Computed values

| Compound | Space group | System | Method | Result | measured |
|---|---|---|---|---|---|
| Nb7Pt | R-3m | - | r2SCAN meta-GGA | a-axis length 9.324 Å; cell length c 11.19 Å; theoretical density 9.999 g/cm3; ⟨d_NN⟩ 2.777 Å | - |
| Sn7S2Se2Te3 | R-3m | -1.2% biaxial strain in the (0001) plane | r2SCAN meta-GGA | a-axis length 4.276 Å; cell length c 74.62 Å; theoretical density 6.054 g/cm3; ⟨d_NN⟩ 3.008 Å; shortest S–X distance (X in the first shell) 2.930 Å; longest S bond length in the first coordination shell 2.935 Å | - |
| In3GaP2As2 | Amm2 | - | HSE06 hybrid DFT | a-axis length 4.158 Å; cell parameter along the b axis 8.348 Å; cell length c 11.81 Å; theoretical density 5.069 g/cm3; ⟨d_NN⟩ 2.502 Å | - |
| ordered Ta0.5Nb0.5Mo4 | P4/m | - | r2SCAN meta-GGA | a-axis length 7.121 Å; cell length c 3.174 Å; theoretical density 10.74 g/cm3; ⟨d_NN⟩ 2.741 Å; shortest Ta–X distance (X in the first shell) 2.775 Å; longest Ta bond length in the first coordination shell 2.775 Å | - |
| Ba2Si3O8 | P2_1 | +0.75% biaxial strain in the (001) plane | r2SCAN meta-GGA | a-axis length 12.56 Å; cell parameter along the b axis 4.728 Å; cell length c 13.92 Å; theoretical density 3.920 g/cm3; ⟨d_NN⟩ 1.775 Å; shortest O–X distance (X in the first shell) 1.580 Å | unstrained Ba2Si3O8 (P21/c): density 3.93 g/cm³ |
| IrNiCu3Al5 | Cm | - | r2SCAN meta-GGA | a-axis length 12.08 Å; cell parameter along the b axis 4.039 Å; cell length c 6.693 Å; theoretical density 6.965 g/cm3; ⟨d_NN⟩ 2.455 Å; β angle of the conventional unit cell 122.7 deg | - |
| CuPt-ordered GaP0.5As0.5 | - | at 1.5 GPa | r2SCAN meta-GGA | a-axis length 3.906 Å; cell length c 19.14 Å; theoretical density 4.834 g/cm3; ⟨d_NN⟩ 2.369 Å; shortest As–X distance (X in the first shell) 2.410 Å; longest As bond length in the first coordination shell 2.436 Å | - |
| Ag2CuSbS4 | I-42m | - | r2SCAN meta-GGA | a-axis length 5.451 Å; cell length c 12.03 Å; theoretical density 4.917 g/cm3; ⟨d_NN⟩ 2.378 Å | - |
| Hf2SnS4Te2 | P3m1 | -2.4% biaxial strain in the (0001) plane | r2SCAN+D3(BJ) | a-axis length 3.658 Å; cell length c 18.97 Å; theoretical density 6.490 g/cm3; ⟨d_NN⟩ 2.614 Å; shortest S–X distance (X in the first shell) 2.504 Å; longest S bond length in the first coordination shell 2.574 Å | - |
| AgInTeS | I2_12_12_1 | - | r2SCAN meta-GGA | a-axis length 6.082 Å; cell parameter along the b axis 6.323 Å; cell length c 12.03 Å; theoretical density 5.487 g/cm3; ⟨d_NN⟩ 2.600 Å | - |
| Sr2Os4GeP3 | Amm2 | at 9 GPa | r2SCAN meta-GGA | a-axis length 5.793 Å; cell parameter along the b axis 5.793 Å; cell length c 10.07 Å; theoretical density 10.83 g/cm3; ⟨d_NN⟩ 2.492 Å; shortest Os–X distance (X in the first shell) 2.308 Å | - |
| CoNi2In3 | P-3m1 | - | DFT (PBEsol) | a-axis length 4.373 Å; cell length c 5.370 Å; theoretical density 9.723 g/cm3; ⟨d_NN⟩ 2.663 Å | - |
| MgMn4Se2Te3 | I-4m2 | spins ferromagnetic | r2SCAN meta-GGA | a-axis length 4.406 Å; cell length c 30.76 Å; theoretical density 4.365 g/cm3; ⟨d_NN⟩ 2.655 Å | - |
| Zr2B3 | Cmcm | +2% uniaxial strain along [001] | r2SCAN meta-GGA | a-axis length 3.527 Å; cell parameter along the b axis 20.38 Å; cell length c 3.262 Å; theoretical density 6.085 g/cm3; ⟨d_NN⟩ 2.126 Å; shortest B–X distance (X in the first shell) 1.834 Å | - |
| SrIr2B2 | Fddd | +1.5% biaxial strain in the (001) plane | r2SCAN meta-GGA | a-axis length 6.158 Å; cell parameter along the b axis 9.577 Å; cell length c 10.58 Å; theoretical density 10.51 g/cm3; ⟨d_NN⟩ 2.311 Å; shortest B–X distance (X in the first shell) 2.112 Å | SrIr2B2 (Fddd): a = 6.027 Å (axes reordered to a<b<c, on the paper's own axes) |
| TeSe2 | P4_12_12 | - | r2SCAN+D3(BJ) | a-axis length 6.272 Å; cell length c 9.287 Å; theoretical density 5.192 g/cm3; ⟨d_NN⟩ 2.582 Å; shortest Te nearest-neighbor distance 2.582 Å | - |
| Y4Co2InGa3 | Cm | +1.5% uniaxial strain along [010] | r2SCAN meta-GGA | a-axis length 10.78 Å; cell parameter along the b axis 4.050 Å; cell length c 10.63 Å; theoretical density 6.290 g/cm3; ⟨d_NN⟩ 2.660 Å; shortest Co–X distance (X in the first shell) 2.406 Å | - |
| Cu2ZnGeSTe3 | Cm | - | r2SCAN meta-GGA | a-axis length 8.229 Å; cell parameter along the b axis 8.303 Å; cell length c 7.084 Å; theoretical density 5.692 g/cm3; ⟨d_NN⟩ 2.403 Å; β angle of the conventional unit cell 125.0 deg | - |
| Eu2Re3B6 | C2/c | - | PBE+U | a-axis length 6.806 Å; cell parameter along the b axis 10.62 Å; cell length c 7.606 Å; β angle of the conventional unit cell 90.20 deg | - |
| MnCo3Al2 | P-3m1 | +1.5% uniaxial strain along [0001] | DFT (PBEsol) | a-axis length 3.970 Å; cell length c 9.917 Å; theoretical density 7.011 g/cm3; ⟨d_NN⟩ 2.434 Å; shortest Co–X distance (X in the first shell) 2.430 Å; longest Co bond length in the first coordination shell 2.516 Å | - |
| KLiCrO4 | I-4 | - | HSE06 hybrid DFT | a-axis length 5.557 Å; cell length c 8.014 Å; theoretical density 2.174 g/cm3; ⟨d_NN⟩ 1.841 Å; shortest O–X distance (X in the first shell) 1.630 Å; longest O bond length in the first coordination shell 1.630 Å | - |
| CaAg2Ge2 | I4/mmm | +3% biaxial strain in the (001) plane | r2SCAN meta-GGA | a-axis length 4.449 Å; cell length c 10.62 Å; theoretical density 6.340 g/cm3; ⟨d_NN⟩ 2.698 Å; shortest Ca–X distance (X in the first shell) 3.368 Å; longest Ca bond length in the first coordination shell 3.463 Å | unstrained CaAg2Ge2 (I4/mmm): a = 4.33, c = 10.93 Å (diffraction) |
| Au3InSb2 | Cmcm | - | r2SCAN meta-GGA | a-axis length 13.18 Å; cell parameter along the b axis 7.597 Å; cell length c 5.586 Å; theoretical density 11.28 g/cm3; ⟨d_NN⟩ 2.830 Å | - |
| Cd4HgSe2Te3 | R3m | +2.4% uniaxial strain along [11-20] | HSE06 hybrid DFT | a-axis length 4.517 Å; cell length c 55.13 Å; theoretical density 5.991 g/cm3; ⟨d_NN⟩ 2.738 Å; shortest Cd–X distance (X in the first shell) 2.666 Å; longest Cd bond length in the first coordination shell 2.847 Å | - |